First-principles data

PET-OMat-S (machine-learned potential) run on ordered Hf1.5Ti0.5NbN3 in P-3m1 finished: bulk modulus = 265 GPa
PBEsol run on Ta3N5 in Imm2, +1.5% biaxial strain parallel to (001) finished: hole conductivity effective mass (directional harmonic mean) = 1.135 m_0, strain energy = 8.425 meV per atom, ⟨σ_∥⟩ (tension positive) = 7.664 GPa
r2SCAN run on Sr2Pd2In in C2/c, +3% biaxial strain in the (100) plane finished: lattice parameter a = 10.21 Å, lattice constant b = 6.237 Å, c lattice constant = 8.617 Å, density ρ = 6.283 g cm⁻³, mean nearest-neighbour distance = 2.941 Å, shortest In–X distance (X in the first shell) = 2.790 Å [experiment: Sr2Pd2In (C2/c): a = 10.487, b = 6.035, c = 8.306 Å (Crystal structure determination, on the paper's own axes)]
optB88-vdW run on In3P2As in P-3m1 finished: N(E) within ~0.2 eV of E_F = 0.498 states/eV per atom
PBEsol run on BiSbSeTe2 in Imm2 finished: atomic volume = 30 Å³/atom
LDA run on LaGdO2Te in P3m1 finished: magnetization M = 1.4 Bohr magnetons per atom
LDA run on VMo3P4 in Pmm2, +2% uniaxial strain along [001] finished: N(E) within ~0.2 eV of E_F = 0.570 states/eV per atom
MACE-MPA-0 (machine-learned potential) run on PdNi2 in Immm (remark: without LO-TO splitting) finished: highest Γ-point phonon frequency = 215 cm⁻¹
PBE+D3(BJ) run on TiSn3Se8 in P-3m1, uniaxial strain ε = -2% along [1-100] finished: atomic volume = 24 Å³/atom
PBEsol run on marcasite-type RuAs2 in Pnnm, uniaxial strain ε = +1% along [010] finished: lowest q = 0 optical phonon frequency ν_opt (minus sign if imaginary) = 128.8 cm⁻¹
LDA run on TiTa2W3 in P2/m, +2.4% biaxial strain parallel to (100) finished: N(E) within ~0.2 eV of E_F = 1.057 states/eV per atom
GFN1-xTB (tight binding) run on Ga5AlN6 in R3, uniaxial strain ε = -0.5% along [0001] finished: atomic volume = 13 Å³/atom
rev-vdW-DF2 run on LiCrS2 in P-3m1 finished: magnetization M = 0.8 Bohr magnetons per atom
revPBE run on θ-TaN, uniaxial strain ε = +0.8% along [1-100] finished: N(E) within ~0.2 eV of E_F = 0.033 states/eV per atom, strain energy = 1.141 meV per atom, longitudinal stress in uniaxial tension (+) or compression (−) = 4.329 GPa
Stillinger-Weber (force field) run on Cd5HgSe5Te in P3m1 finished: C44 = 24.09 GPa
GW (G0W0 from PBE) run on Cu2GaAlO4 in P-3m1 finished: calculated lowest direct bandgap = 3.509 eV
PBEsol run on ordered Ga0.75Al0.25N in P-43m, -1% biaxial strain parallel to (001) finished: density ρ = 5.497 g cm⁻³, mean nearest-neighbour distance = 1.909 Å, shortest Ga–X distance (X in the first shell) = 1.941 Å, longest Ga–X distance (X = first-shell neighbor) = 1.941 Å, out-of-plane strain ε_⊥ for the (001) orientation = 1.075 %
r2SCAN run on LiAuF6 in R-3, -1.6% biaxial strain parallel to (0001) (remark: without LO-TO splitting) finished: highest Γ-point phonon frequency = 631 cm⁻¹
MS2 run on PtPd3Ni2Si3 in Amm2, uniaxial strain ε = +1% along [100] finished: calculated electronic band gap = 0.0 eV
PBEsol run on BaMgC2O6 in R-3c, at 4 GPa finished: hole conductivity effective mass (directional harmonic mean) = 3.012 m_0
LDA run on ZrPb4Ge5 in I-4 (remark: doubtful: it includes the strain energy of another functional's geometry) finished: formation energy from the elements = 0.3 eV/atom
revPBE run on Al finished: N(E) within ~0.2 eV of E_F = 0.413 states/eV per atom, Fermi velocity averaged over the Fermi surface = 14.16 10⁵ m/s
MACE-MPA-0 (machine-learned potential) run on Li2Sn2O5 in Ccc2, +1.5% uniaxial strain along [010] finished: strain energy = 0.690 meV per atom, longitudinal stress in uniaxial tension (+) or compression (−) = 0.964 GPa
LAK run on ordered AlAs0.5Sb0.5 in P-4m2, +3% biaxial strain parallel to (001) finished: lowest q = 0 optical phonon frequency ν_opt (minus sign if imaginary) = 95.39 cm⁻¹